Simulation summary

ScNi5Ga7 (space group C2) | r2SCAN (remark: doubtful: the average over energy may be far from the value at the Fermi level itself, and can even change the other way) | density of states within about 0.4 eV of the Fermi energy: 0.476 states/eV per atom
MgCd2SnO4 (space group Amm2), neutral Mg interstitial, 32-atom cell, from the pure elements | PET-OMat-S+D3(BJ) (machine-learned potential) (remark: doubtful: a label or description may not fit the structure that was computed) | formation energy E_f: -0.85 eV
K2PtCl6-type TiK2Cl6, (111) facet, 5.6 Å film | HSE06 | calculated E_g: 3.69 eV
HfSrP2 (space group R3m), (11-20) facet, 9.6 Å film | LDA | workfunction: 3.38 eV
Bi6AuPd3Sb2 (space group R-3), (0001) facet, 7.9 Å film | HSE06 (remark: doubtful: the cells may differ in a second way, such as a distortion that only some of them made, so their differences needn't come from the stated change) | density of states within about 0.2 eV of the Fermi energy: 0.415 states/eV per atom
Cr8W (space group I4/mmm), (110) facet, 18.2 Å film | r2SCAN | ⟨d_NN⟩: 2.423 angstrom | slab thickness d between the centres of the outermost atoms: 16.27 angstrom | shortest interatomic distance: 2.380 angstrom
famatinite-type Cu3AsSe4 | r²SCAN+rVV10 | density of states within about 0.4 eV of the Fermi energy: 0.347 states/eV per atom
AuLaAs (space group P3m1), (11-20) facet, 8.8 Å film | PBEsol | ⟨d_NN⟩: 2.754 angstrom | slab thickness d between the centres of the outermost atoms: 7.153 angstrom | shortest interatomic distance: 2.466 angstrom
Ru2ScKO6 (space group Imm2), (100) facet, 5.6 Å film | r2SCAN | electron affinity χ: 3.62 eV
NbGa (space group I41/amd), (001) surface, 14.8 Å film | HSE06 | workfunction: 4.04 eV
AlPd2Sr (space group Pmmn), (100) facet, 8.6 Å film | LDA (remark: doubtful: it includes the strain energy of another functional's geometry) | γ_surf: 1.22 J m-2
SnAuPd3 (space group C2/c) | r2SCAN | density of states within about 0.2 eV of the Fermi energy: 0.393 states/eV per atom
Ag3KTe2 (space group C2/m), (100) facet, 15.7 Å film | r2SCAN | electron affinity χ: 3.58 eV
Ga2In2S3Se3 (space group C2), (100) facet, 19.0 Å film | mBEEF | calculated E_g: 0.70 eV
SiO2 (space group C2/m) | r2SCAN | cell volume per atom: 8.2 Å3/atom; vs experimental value: SiO2 (P3121): volume = 12.58 Å³/atom (diffraction)
MgZn3SSe3 (space group P3m1), (11-20) surface, 9.9 Å film | HSE06 | VBM depth below vacuum: 6.55 eV
SnMg2SiAs4 (space group I-4), (100) facet, 9.0 Å film | HSE06 | calculated E_g: 1.51 eV
RuScSr2O6 (space group C2/m), Sc_Sr (q = 0) center, 30-atom cell, from the pure elements | r2SCAN (remark: not the ground state; doubtful) | formation energy E_f: -0.27 eV
Ir2Y5Sb (space group Fmmm), Ir_Sb (q = 0) center, 32-atom cell | r2SCAN | average outward displacement of the defect's nearest neighbors: -0.104 angstrom | largest displacement magnitude among host-lattice atoms: 0.203 angstrom
D022 Al3V (space group I4/mmm) | PBEsol | density of states within about 0.2 eV of the Fermi energy: 0.248 states/eV per atom | mean magnitude of the group velocity on the Fermi surface: 2.043 10⁵ m/s
TiMo5IrAg (space group Pmm2), neutral Mo vacancy (site 1 of 3), 32-atom cell, from the pure elements | r²SCAN+SOC (remark: doubtful: it includes the strain energy of another functional's geometry) | formation energy E_f: 1.98 eV
Hg2Cd2SeS3 (space group Cm) | Stillinger-Weber (force field) | cell volume per atom: 25.7 Å3/atom
AuKTe (space group P63/mmc), Pb_Au center, 25% Pb | MS0 | calculated electronic gap between occupied and empty levels: 0.000 eV
Pd4W (space group R-3m), (10-11) facet, 7.1 Å film | PBEsol | calculated E_g: 0.00 eV